Ti3TaSn2(10-10) slab (space group P-3m1, #164), 16.1 Å film / DFT-HSE06 / computed band gap 0.00 eV
MgSiPAs (space group Cc), (010) surface, 4.1 Å film / DFT (LDA) / computed band gap 1.26 eV
ordered Cd0.5Hg0.5Te, slab model of the (001) surface, about 12 Å thick (on the ordered crystal's own axes), with Se for the outermost Te / DFT-HSE06 / computed band gap 1.34 eV
Hg3SeTe2(010) slab (space group Imm2, #44), 13.6 Å film / DFT-HSE06 / computed band gap 0.76 eV
Hf3Pd2NiGaAl2, slab model of the (010) surface, about 12 Å thick ({10-10} on the underlying hexagonal axes) / DFT-HSE06 / computed band gap 0.00 eV
Ni2AuIn (space group P6mm) / HSEsol / computed band gap 0.00 eV
Sc2Cu2Sn(100) slab (space group P4/mbm, #127), 7.1 Å film / r2SCAN+SOC / computed band gap 0.00 eV
Y4RuCu3, slab model of the (110) surface, about 7 Å thick, with Mn for the outermost Cu / DFT-HSE06 / computed band gap 0.00 eV
Ti4CuBi2 (space group I4/mcm), (100) surface, 10.5 Å film / DFT-HSE06 / computed band gap 0.00 eV
Nb2Fe (space group I4/mcm), (100) surface, 9.0 Å film / DFT-r2SCAN / computed band gap 0.00 eV
NiS2 (space group P21/c, #14), isolated sheet, 4 layers / DFT-HSE06 / computed band gap 1.67 eV [expt.: bulk NiS2 (pyrite, Pa-3): band gap = 0.3 eV]
La4PdPS2 (space group P2/m, #10) / DFT-HSE06 / computed band gap 0.00 eV
Y3Cu4Zn2(010) slab (space group C2/m, #12), 8.5 Å film / vdW-DF3-opt2 / computed band gap 0.00 eV
RbLiTe (space group P4/nmm) / DFT-HSE06 / computed band gap 3.08 eV
SrCaAuZn (space group Amm2), (010) surface, 4.3 Å film / DFT-r2SCAN / computed band gap 0.00 eV
PdAu2Al6(100) slab (space group Immm, #71), 8.5 Å film / DFT-PBEsol / computed band gap 0.00 eV
H3OBr (space group R3m, #160), isolated sheet, 1 layer / HSEsol / computed band gap 6.47 eV
ZnIr2Sn2(10-10) slab (space group P-3m1, #164), 11.3 Å film / DFT-HSE06 / computed band gap 0.00 eV
Li2O(001) slab (space group P42/mnm, #136), 18.4 Å film / HISS / computed band gap 5.16 eV [expt.: bulk Li2O (Fm-3m): optical gap = 6.6 eV (optical absorption)]
HgZn2S3 (space group P3m1), (11-20) surface, 5.8 Å film / DFT-PBEsol / computed band gap 1.77 eV
ZrTi4 (space group I4/m), (100) surface, 13.1 Å film / DFT-r2SCAN / computed band gap 0.00 eV
Al3Ga3N2P3As (space group Cm, #8) / DFT-r2SCAN / computed band gap 0.56 eV
CuCoTiSe4 (space group Imma, #74) / MGGAC / computed band gap 0.00 eV
HfWN(11-20) slab (space group P3m1, #156), 7.8 Å film / DFT-HSE06 / computed band gap 0.00 eV
Y6AsN2S2 (space group C2/m), (110) surface, 5.3 Å film / DFT-HSE06 / computed band gap 0.00 eV
LaTi2Ga4(101) slab (space group I4/mmm, #139), 12.7 Å film / r2SCAN+SOC / computed band gap 0.00 eV
Ba2GeAs2 (space group P21/c, #14) / DFT-HSE06 / computed band gap 0.95 eV
SrRhSn(100) slab (space group P4/nmm, #129), 13.4 Å film / WC / computed band gap 0.00 eV
EuPtGe(001) slab (space group P213, #198), 12.9 Å film / DFT-HSE06 / computed band gap 0.00 eV [expt.: bulk EuPtGe (P213): band gap = 0 eV (metallic, no gap)]
Hf4RuZn3 (space group P4/mmm, #123) / DFT-HSE06 / computed band gap 0.00 eV
IrPdZnSn(100) slab (space group I-4m2, #119), 10.3 Å film / DFT (LDA) / computed band gap 0.00 eV
Sc3Zr(11-20) slab (space group P-6m2, #187), 9.8 Å film / DFT-HSE06 / computed band gap 0.00 eV